MgZnO2 (space group P3m1) (P3m1 order with 17% unlike pairs) was studied in PBE0@PBE, where its computed E$_{gap}$ equals 4.0 eV. In the lab, MgZnO2 (alloy, P63mc) shows a band gap of 4.5 eV (film).

Within DFT-HSE06, MgPb2S2Se (space group Imm2) (+1.5% biaxial strain in the (100) plane, other dimensions held) is found to have a computed E$_{gap}$ of 1.3 eV.

A 2D sheet of TaMo$_3$S$_8$ (constrained to the TaMo$_3$Se$_8$ lattice) was studied in DFT-PBEsol, where its computed E$_{gap}$ equals 0.0 eV.

rhombohedral MgTiNi$_2$Bi$_2$ (space group R3m) ((0001) in-plane biaxial strain of -1%) was studied in DFT-PBEsol (remark: doubtful: the gap is so narrow that the bands may be crossed or inverted), where its computed E$_{gap}$ equals 0.0 eV.

Pb2SnTiO6 (space group Fm-3m) (-1.5% biaxial strain in the (001) plane) was studied in r2SCAN0, where its computed E$_{gap}$ equals 5.2 eV.

rhombohedral KLaTe$_2$ (space group R$\bar{3}$m) was studied in HSE06@PBE, where its computed E$_{gap}$ equals 2.3 eV.

Within optB88-vdW, monoclinic ordered PtNiGe$_{0.5}$Si$_{1.5}$ (space group Pm) ((001) in-plane biaxial strain of +0.8%) is found to have a computed E$_{gap}$ of 0.0 eV.

orthorhombic LiAuS (space group Fddd) ((100) in-plane biaxial strain of +1%) was studied in HSE06@PBE, where its computed E$_{gap}$ equals 2.1 eV.

Within DFT (LDA), ScGaN2 (space group C2/m) (+3% biaxial strain in the (001) plane) is found to have a computed E$_{gap}$ of 1.0 eV.

beta′-AgZn (space group Pm$\bar{3}$m) (-2.25% biaxial strain in (001), no Poisson relaxation) was studied in DFT-PBE, where its computed E$_{gap}$ equals 0.0 eV. In the lab, unstrained AgZn (phase not stated) shows a band gap of 0 eV (metallic, no gap).

Within HSE06@PBE, monoclinic ordered Sn$_{0.5}$Ge$_{1.5}$SiN$_4$ (space group Pm) (applied [001]–[010] shear of +3%) is found to have a computed E$_{gap}$ of 3.4 eV.

Within DFT-r2SCAN, a sheet of CrAsS4 (+2.25% biaxial strain in its plane) (remark: not the ground state) is found to have a computed E$_{gap}$ of 0.8 eV.

orthorhombic GeSc$_2$Te$_4$ (space group Cccm) was studied in PBE0, where its computed E$_{gap}$ equals 1.5 eV.

rock-salt BaS (-1% [001] uniaxial strain) was studied in DFT-HSE06, where its computed E$_{gap}$ equals 3.1 eV. Experiment gives unstrained BaS (Fm-3m) a band gap of 3.88 eV.

Within TPSS, orthorhombic ordered W$_{0.75}$Mo$_{0.25}$S$_2$ (space group Pmm2) ((010) in-plane biaxial strain of -3.6%) is found to have a computed E$_{gap}$ of 0.9 eV. Measurements on W0.75Mo0.25S2 (alloy, P63/mmc) find an optical gap of 1.9 eV (1 layer, reflectance contrast at room temperature).

tetragonal NaSr$_2$SiI (space group P4mm) was studied in HSEsol, where its computed E$_{gap}$ equals 0.2 eV.

ZrTi4Nb3N8 (space group R3m) (+2% uniaxial strain along [0001]) was studied in DFT (LDA), where its computed E$_{gap}$ equals 0.0 eV.

tetragonal Ni$_8$In$_2$Se (space group P4/mmm) (constrained to the Pd$_8$In$_2$Se lattice) was studied in DFT-r2SCAN, where its computed E$_{gap}$ equals 0.0 eV.

orthorhombic ordered PbZr$_{0.5}$Ti$_{0.5}$O$_3$ (space group Pmm2) (external pressure of 10 GPa) was studied in AM05, where its computed E$_{gap}$ equals 2.3 eV.

Cs4H4Se3SO16 (space group P1) (+6.75% shear strain between [100] and [010]) was studied in HSE06@PBE, where its computed E$_{gap}$ equals 5.8 eV.

Within DFT-HSE06, tetragonal BaTiO$_3$ (space group P4mm) is found to have a computed E$_{gap}$ of 3.3 eV. In experiments on BaTiO3 (P4mm), the band gap is 3.1 eV (single crystal).

trigonal Y$_3$Sc$_2$InN$_6$ (space group P3m1) ((0001) in-plane biaxial strain of +0.5%) was studied in DFT-PBE, where its computed E$_{gap}$ equals 0.5 eV.

Within DFT-PBE, orthorhombic Ge$_3$HfTi$_2$O$_9$ (space group Cmmm) (external pressure of 2 GPa) is found to have a computed E$_{gap}$ of 2.2 eV.

orthorhombic HfGeO$_4$ (space group Cmmm) was studied in GW (G₀W₀@PBEsol), where its computed E$_{gap}$ equals 3.6 eV.